Within HSE06, hexagonal TaNbN2 (space group P-62m) is found to have a calculated band gap of 0.0 eV. monoclinic Ag2Cu3Al2 (space group C2/m) (-3% uniaxial strain along [001]) was studied in r²SCAN, where its lowest optical phonon at the zone centre (negative if imaginary) equals 82.25 cm⁻¹. Within PBEsol, rhombohedral Ga4AlNAs4 (space group R3m) is found to have a volume of 20 Å³/atom. rhombohedral AlN (space group R3m) was studied in PBEsol+D3(BJ) (remark: doubtful: it includes the strain energy of another functional's geometry), where its formation energy equals -1.5 eV/atom. In experiments on AlN (wurtzite, P63mc), the formation enthalpy is -318.4 kJ/mol (300 K). tetragonal CdMg4O5 (space group I-4m2) was studied in r2SCAN0, where its volume equals 12 Å³/atom. CsRbNa2TiTe4 (space group P2) was studied in r²SCAN, where its mean electronic relative permittivity equals 4.066 and its long-wavelength refractive index (mean over directions) equals 2.016. Within BEEF-vdW, tetragonal Co2NiAl3 (space group P4/mmm) is found to have a density of states within about 0.4 eV of the Fermi level of 0.557 states/eV per atom. tetragonal LaYH4 (space group P4/mmm) (1 + 1 superlattice) was studied in PBEsol, where its phonon-limited resistivity at 300 K equals 18 μΩ cm. monoclinic K3LuBr6 (space group C2/m) was studied in HSE06+BSE (remark: doubtful), where its binding energy of the lowest direct exciton equals 1.256 eV, its energy of the lowest bright exciton equals 4.506 eV and its refractive index at 589 nm with excitons equals 1.891. Within rVV10, monoclinic SO3 (space group P21/c) (remark: without LO-TO splitting) is found to have a highest zone-center phonon frequency of 1429 cm-1. Within PBEsol, cubic ScHgZnAl (space group F-43m) (on the lattice of ScAgZnAl) is found to have a calculated band gap of 0.0 eV. orthorhombic NbTaCo (space group Imma) was studied in HSE06, where its calculated band gap equals 0.0 eV. Within r²SCAN, Ca2H2BrI (space group P4mm) (on the lattice of Sr2H2BrI) is found to have a calculated band gap of 3.6 eV. AgIn2 (space group P63/mmc) was studied in PBEsol, where its volume equals 22 Å³/atom. As measured, AgIn2 (I4/mcm) has a volume of 22.17 Å³/atom (diffraction). monoclinic Sn2S5 (space group C2/m) was studied in PBEsol, where its transverse speed of sound in a polycrystal equals 1.774 km/s and its elastic Debye temperature equals 200.5 K. Within r²SCAN, rhombohedral Y4Ga2Al (space group R-3m) is found to have a density of 4.865 g/cm³, a mean distance to the nearest neighbour of 3.010 Å, a lattice constant a of 5.008 Å, a lattice constant c of 24.61 Å and a mean distance from the Y site to its first shell of neighbours of 3.222 Å.